Calculated properties

r2SCAN+rVV10 gives Pb<sub>2</sub>PoTe (Fd-3m) a bulk elastic modulus of 43 GPa. r²SCAN gives LiC6 (P6/mmm) a ρλ product of 12.7 10⁻¹⁶ Ω m², a ρλ along the best axis of 9.5 10⁻¹⁶ Ω m², a worst-axis ρλ product of 40.4 10⁻¹⁶ Ω m² and a signed spin polarisation of the current (majority +, minority −) of 0.00 %. r2SCAN+rVV10 gives TaS3 (P21/m) an atomic volume of 18.0 Å³ per atom. As measured, TaS3 (C2/m) has a volume of 19.46 Å³/atom (293 K, diffraction). r2SCAN+rVV10 predicts that Ca<sub>3</sub>Bi<sub>2</sub>Te<sub>6</sub> (R-3m) has an E<sub>f</sub> of -1.16 eV atom⁻¹. r²SCAN gives HfZr<sub>2</sub>As<sub>2</sub>Te<sub>2</sub> (R-3m) a net spin moment of 0.00 μ_B/atom. HSE06 predicts that Ge<sub>3</sub>P<sub>5</sub> (Cm) has an E<sub>f</sub> of 0.00 eV atom⁻¹. Boltzmann equation in PET-MAD, on a structure that the potential relaxed and DFT didn't gives Y2Pt2O7 (Fd-3m) (temperature: 300, grain: 50) an average lattice thermal conductivity at room temperature from the Boltzmann transport equation with a machine-learned potential of 21.58 W/mK, a lattice thermal conductivity (LTC) along the highest-LTC direction, MLFF-based BTE, 300 K of 21.58 W/mK, a lowest directional lattice thermal conductivity at room temperature from the Boltzmann transport equation with a machine-learning interatomic potential of 21.58 W/mK, a κ<sub>L</sub> anisotropy (max/min) at room temperature from the phonon BTE with an ML potential of 1.00, a MLIP-BTE average κ<sub>lat</sub> at room temperature with no isotope scattering of 21.62 W/mK and an average phonon linewidth as a percentage of frequency at room temperature from a BTE calculation with a machine learning potential (MLP) of 1.14 %. r2SCAN+rVV10 predicts that SnSb2Te4 (P2/m) has an atomic volume of 33.4 Å³ per atom. Experimentally, SnSb2Te4 (R-3m) has a volume of 31.94 Å³/atom (diffraction). PBEsol gives TaMo<sub>8</sub>Fe (P4/m) an electron-phonon resistivity at room temperature along the direction of highest conductivity of 10.37 μΩ cm, a mean spin polarisation of the phonon-limited current of -47 %, a magnitude of the average transport spin polarization (electron–phonon scattering only) of 47 % and a maximum spin polarization of the phonon-limited current over all directions of 51 %. r2SCAN+DMFT at 600 K with a fixed double counting, paramagnetic, from the conductivity under 0.5 eV gives FeAl<sub>2</sub>Si<sub>2</sub> (C2/m) a plasma energy ħω_p from σ<sub>1</sub>(ω) below 0.5 eV in dynamical mean-field theory of 4.11 eV. AMSET without the carriers' screening of phonons (r2SCAN's bands fitted to HSE06's, with spin-orbit coupling) gives Sc5Pt2Au3PbSn2Bi2 (Imm2) a hole mobility at room temperature (AMSET) of 758 cm²/Vs, a maximum p-type power factor at room temperature from AMSET of 62.3 μW/(cm K²), a S (AMSET, p = 10¹⁹ cm⁻³, T = 300 K) of 286 uV/K, a p-type zT_max at room temperature for an assumed κ<sub>lat</sub> of 1.05, an AMSET-calculated p-type mobility at room temperature along the axis with the second-highest mobility of 770 cm²/Vs and a polar optical phonon scattering rate of holes in the pure crystal at room temperature of 5.3 per ps. r²SCAN gives TlYCdTe3 (Cmcm) a net spin moment of 0.00 μ_B/atom. r2SCAN+rVV10 predicts that ScAl<sub>3</sub>(BO<sub>3</sub>)<sub>4</sub> (R32) has an E<sub>f</sub> of -3.08 eV atom⁻¹. HSE06 predicts that SrLaTa<sub>2</sub>O<sub>3</sub>N<sub>3</sub> (Pmc2<sub>1</sub>) has an E<sub>f</sub> of -2.30 eV atom⁻¹. r²SCAN gives the AlGe<sub>2</sub>As (010) surface (Pmn2<sub>1</sub>) a γ<sub>surf</sub> of 0.85 J/m². r²SCAN gives Ti<sub>2</sub>V<sub>4</sub>C<sub>5</sub> (C2/m) a net spin moment of 0.00 μ_B/atom. r²SCAN predicts that the barium dimolybdate (100) surface (Pa-3) has a γ<sub>surf</sub> of 0.19 J/m². PBEsol predicts that MgZr<sub>2</sub>H<sub>6</sub> (P-3m1) has a bulk elastic modulus of 99 GPa. r²SCAN gives Li<sub>3</sub>Pd (Fm-3m) an E<sub>f</sub> of -0.26 eV atom⁻¹. r2SCAN+rVV10 gives Ac<sub>2</sub>O<sub>2</sub>Te (I4/mmm) a modulus of rigidity (G) of 36 GPa and a Young's modulus (Y) of 91 GPa. HSE06 predicts that Cs<sub>2</sub>Si<sub>2</sub>Te<sub>2</sub>Se<sub>3</sub> (P2<sub>1</sub>3) has a theoretical smallest direct band-gap energy E<sub>g</sub>,dir of 2.69 eV. r²SCAN predicts that FeBe<sub>4</sub>B (R3m) has a largest site-resolved magnetic moment of 1.48 μ_B and a modulus of the electron spin polarization P(E<sub>F</sub>) of 0.00 %. isotropic Eliashberg theory in r2SCAN gives CaRh<sub>2</sub>P<sub>2</sub> (I4/mmm) (spin-orbit: if heavy) an isotropic Eliashberg T<sub>c</sub> (r2SCAN, SOC-corrected where applicable) of 3.2 K. an optimally tuned hybrid with spin-orbit coupling gives tristrontium tungstate (P2<sub>1</sub>/c) a theoretical band-gap energy of 5.25 eV. r²SCAN gives CsY<sub>2</sub>BiO<sub>6</sub> (R-3) a net spin moment of 0.00 μ_B/atom. r²SCAN gives Mg2ReNi6H9 (P-31m) an E<sub>f</sub> of 0.02 eV atom⁻¹. HSE06 gives Li<sub>2</sub>CuTaSe<sub>4</sub> (P-42m) a theoretical smallest direct band-gap energy E<sub>g</sub>,dir of 3.23 eV, a theoretical fundamental gap including spin–orbit effects of 2.84 eV, a mass per unit volume of 4.21 g/cm3 and an energy relative to competing phases of 0 meV/atom. r²SCAN gives Mg2Ge5N8 (P21/m) a bulk elastic modulus of 152 GPa. r2SCANh predicts that CuScS2 (Pnma) has an atomic volume of 18.2 Å³ per atom. Measurements on CuScS2 (P3m1) find a volume of 18.40 Å³/atom (diffraction). r²SCAN predicts that Nd4Ti3O12 (R-3) has a bulk elastic modulus of 175 GPa. r²SCAN gives MgCdZn<sub>2</sub>Te<sub>4</sub> (R3m) an ion-clamped dielectric constant (r²SCAN) of 6.99. r2SCAN+rVV10 gives β-NaVO3 (Pnma) an E<sub>f</sub> of -2.51 eV atom⁻¹. Experimentally, NaVO3 (C2/c) has a formation enthalpy of -1145.8 kJ/mol (298 K).